First-principles data

Task: estimate the B3PW91 result for KI (Fm-3m).
Answer: calculated electronic band gap 5.33 eV
In experiments on KI (Fm-3m), the band gap is 6.2 eV (B1 (NaCl-type)).

Task: estimate the PBE0@PBE result for ordered W0.5Mo0.5Te2 (P-6m2).
Answer: calculated electronic band gap 1.76 eV

Q: What does DFT (LDA) give for SnO (Cmc21)?
A: The calculated electronic band gap is 1.26 eV.
Measurements on SnO (P4/nmm) find a band gap of 0.7 eV (indirect, optical absorption).

Q: What does DFT-PBEsol give for ordered Hf0.5Zr0.25Ti0.25O2 (Cmmm) (-2.4% biaxial strain in the (010) plane)?
A: The calculated electronic band gap is 2.70 eV.

Q: What does DFT-PBE give for TaWCSi (C2/m) (+2.4% biaxial strain in the (001) plane)?
A: The calculated electronic band gap is 0.00 eV.

Task: estimate the HSE06@PBE result for SrAl2SnO6 (R32).
Answer: calculated electronic band gap 2.07 eV

Q: What does DFT-PBEsol give for Ti4CdAlC2 (P-6m2) (+1.6% biaxial strain in the (10-10) plane)?
A: The calculated electronic band gap is 0.00 eV.

Q: What does LAK give for ordered ReS0.5Se0.5Te (P3m1) (on the lattice of W2SSeTe2)?
A: The calculated electronic band gap is 0.00 eV.

Task: estimate the DFT (LDA) result for Hg3Zn5S8 (Pm) (+2% uniaxial strain along [010]).
Answer: calculated electronic band gap 0.74 eV

Q: What does DFT-PBE give for In4N3F3 (C2)?
A: The calculated electronic band gap is 0.00 eV.

Q: What does HSE06@PBE give for ordered Sn0.25Si0.75O2 (C2/m) (+3% shear strain between [100] and [010])?
A: The calculated electronic band gap is 5.00 eV.

Q: What does DFT-PBEsol give for ordered LiTa0.5Nb0.5O3 (R3) (+1.12% shear strain between [11-20] and [0001])?
A: The calculated electronic band gap is 3.45 eV.

Task: estimate the B3LYP result for RbKNb2O6 (P4/mmm) (-0.8% uniaxial strain along [001]).
Answer: calculated electronic band gap 3.15 eV

Task: estimate the DFT-PBEsol result for ordered PbSe0.5Te0.5 (R-3m).
Answer: calculated electronic band gap 0.41 eV
In the lab, PbSe0.5Te0.5 (alloy, Fm-3m) shows a band gap of 0.3 eV (300 K, optical gap).

Q: What does PBEsol+U+D3(BJ) give for GeSnO2 (P4mm) (at 2 GPa) (remark: doubtful: the gap is so narrow that the bands may be crossed or inverted)?
A: The calculated electronic band gap is 0.04 eV.

Q: What does WC give for Zr2TiNiSi4 (Pm)?
A: The calculated electronic band gap is 0.00 eV.

Task: estimate the DFT-r2SCAN result for CdLi2SiTe4 (I-4) (+6.75% shear strain between [100] and [001]).
Answer: calculated electronic band gap 1.84 eV

Task: estimate the GW (G₀W₀@PBE) result for hawleyite (CdS).
Answer: calculated electronic band gap 1.79 eV
Experimentally, it has a band gap of 2.4 eV (zincblende, 300 K, direct).

Task: estimate the GLLB-SC result for LiNaSe (F-43m) (-1.5% biaxial strain in the (001) plane).
Answer: calculated electronic band gap 5.10 eV

Q: What does PBE0@PBE give for K3TaNb2O9 (Cm)?
A: The calculated electronic band gap is 4.55 eV.

Q: What does r²SCAN+rVV10 give for Ni2Co3 (C2/m)?
A: The calculated electronic band gap is 0.00 eV.

Task: estimate the DFT-r2SCAN result for WHfN2 (P-6) (+2.25% biaxial strain in the (0001) plane).
Answer: calculated electronic band gap 0.00 eV

Task: estimate the DFT-PBEsol result for TaWCo6 (P-6m2) (no spin).
Answer: calculated electronic band gap 0.00 eV

Q: What does LAK give for AlScYN3 (Imm2)?
A: The calculated electronic band gap is 1.24 eV.

Q: What does DFT-r2SCAN give for Co6MgGe3Si3 (P-6m2)?
A: The calculated electronic band gap is 0.00 eV.

Task: estimate the DFT-PBEsol result for Cs2SiCl2F4 (I4/mmm) (-0.5% biaxial strain in the (110) plane).
Answer: calculated electronic band gap 5.43 eV

Q: What does PBE0 give for Ta2ScLaO8 (P2)?
A: The calculated electronic band gap is 6.29 eV.

Q: What does DFT-PBEsol give for Pt3LaB (P6/mmm) (+1.6% biaxial strain in the (0001) plane, other dimensions held)?
A: The calculated electronic band gap is 0.00 eV.

Task: estimate the PBEsol0 result for 10H-SiC (P3m1).
Answer: calculated electronic band gap 3.61 eV
As measured, SiC (P63mc) has a band gap of 3.33 eV (optical).

Q: What does HSE06@PBE give for ordered Sn0.25Si0.75C (Amm2) (+1.6% uniaxial strain along [100])?
A: The calculated electronic band gap is 1.85 eV.

Task: estimate the DFT-HSE06 result for AlGa2P2Sb (P3m1) (on the lattice of Ga2AlAs2Sb).
Answer: calculated electronic band gap 0.49 eV

Q: What does mBJ give for ordered Cd0.5Zn0.5S0.5Se0.5 (P3m1) (+2% biaxial strain in the (0001) plane)?
A: The calculated electronic band gap is 2.12 eV.
Experimentally, Cd0.5Zn0.5S0.5Se0.5 (wurtzite, P63mc) has a band gap of 2.43 eV (film, 300 K, optical transmission).